tetragonal scandium gallium phosphide ScGa3P4 (#121) by r2SCAN+rVV10 -> volume 21.6 Å³ per atom
rhombohedral GdZnPO (#166) by HSE06 hybrid DFT -> computed direct gap E_g^dir 2.12 eV
orthorhombic intermetallic KTh4Ni4 (001) surface (#59), spin polarization neglected by r2SCAN+rVV10 -> work function φ 2.42 eV
orthorhombic gadolinium gallium oxide GdGaO3 (#62), interstitial hydrogen (H_i) by r2SCAN meta-GGA -> change in total magnetic moment of the cell on adding one H atom 0.98 Bohr magnetons
triclinic thallium bismuth fluoride TlBiF8 (#2) by r2SCAN+rVV10 -> formation energy per atom -1.99 eV atom⁻¹
beta-Cu2HgI4 (I-42m) by r2SCAN+rVV10 -> volume 32.1 Å³ per atom; vs lab value: volume 32.45 Å³/atom (diffraction)
tetragonal potassium strontium palladium hydride KSr2PdH5 (#140) by r2SCAN meta-GGA -> formation energy per atom -0.53 eV atom⁻¹
orthorhombic Ba2InSbSe5 (#36) by HSE06 hybrid DFT -> computed direct gap E_g^dir 2.03 eV
Ru3P2 (P-3m1) by r2SCAN meta-GGA -> computed bandgap energy 0.00 eV
hexagonal rhodium tin boride Rh6Sn5B2 (#189), interstitial hydrogen (H_i) by r2SCAN meta-GGA -> binding energy E_b of one inserted H atom -0.56 eV, excess volume of the cell with one added H atom over the pristine cell 6.2 Å3, change in total magnetic moment of the cell on adding one H atom 0.00 Bohr magnetons
α-BaZn2As2 (Pnma) by HSE06 hybrid DFT -> computed direct gap E_g^dir 0.78 eV
wurtzite GaN (P63mc) by HSE06 hybrid DFT -> computed direct gap E_g^dir 3.20 eV, computed band gap in the presence of spin-orbit coupling 3.19 eV; vs lab value: band gap 3.4 eV (2H), band gap 3.4 eV (bulk)
Na-doped SnSe (10^18.85 cm⁻³) grown at 300 °C with an anion share of 1 by VASP (PBEsol with hybrid band edges) -> log₁₀ of the valence-band hole concentration in cm⁻³ 18.85, log₁₀(compensating charge density/cm⁻³) 12.03, thermodynamic supersaturation -0.137 eV
orthorhombic Pb2BiO2(PO4) (#62) by r2SCAN meta-GGA -> formation energy per atom -1.77 eV atom⁻¹
Si(111) terminated with 2/3 H and 1/3 SH under −2.3% strain by DFT (PBEsol) -> E_graft -0.150 eV per site
SiC: 4H-SiC with 1 N added, and 1 C and 1 Si removed, in charge state −1, structure 847cdf by our DFT code (PBEsol) -> energy change from the start -1.80 eV
monoclinic cesium copper selenide Cs2Cu9Se6 (#10) by r2SCAN meta-GGA -> formation energy per atom -0.45 eV atom⁻¹
3R-NbS2 (#160) by optB86b-vdW -> crystal density 4.50 g cm⁻³, energy relative to competing phases 6 meV per atom, DOS(E_F) 0.93 per eV per atom; vs lab value: density 4.4 g/cm³ (rhombohedral, 298 K)
B2 LiMg (210) surface by r2SCAN+rVV10 -> E_surf 0.81 J/m^2
LiGaGeO4 (P4122) by r2SCAN+rVV10 -> formation energy per atom -2.11 eV atom⁻¹
GaAs: GaAs with 1 Te added and 3 As removed, in charge state −1, structure e47484 by our DFT code (PBEsol) -> energy change from the start -1.11 eV
Ru(0001) surface with 1 O, 2 Ru and 1 H atoms added (configuration 190529) by our DFT code (PBEsol) -> energy change from the start -0.92 eV
GaP with 5×10¹⁶ cm⁻³ Mg at +0.28% strain by effective-mass theory with HSE06 parameters and dopant level (remark: the next with an even envelope) -> level spacing ΔE (ground to next level) 15.8 meV
trirutile-type Li2GeF6 by r2SCAN meta-GGA -> formation energy per atom -2.97 eV atom⁻¹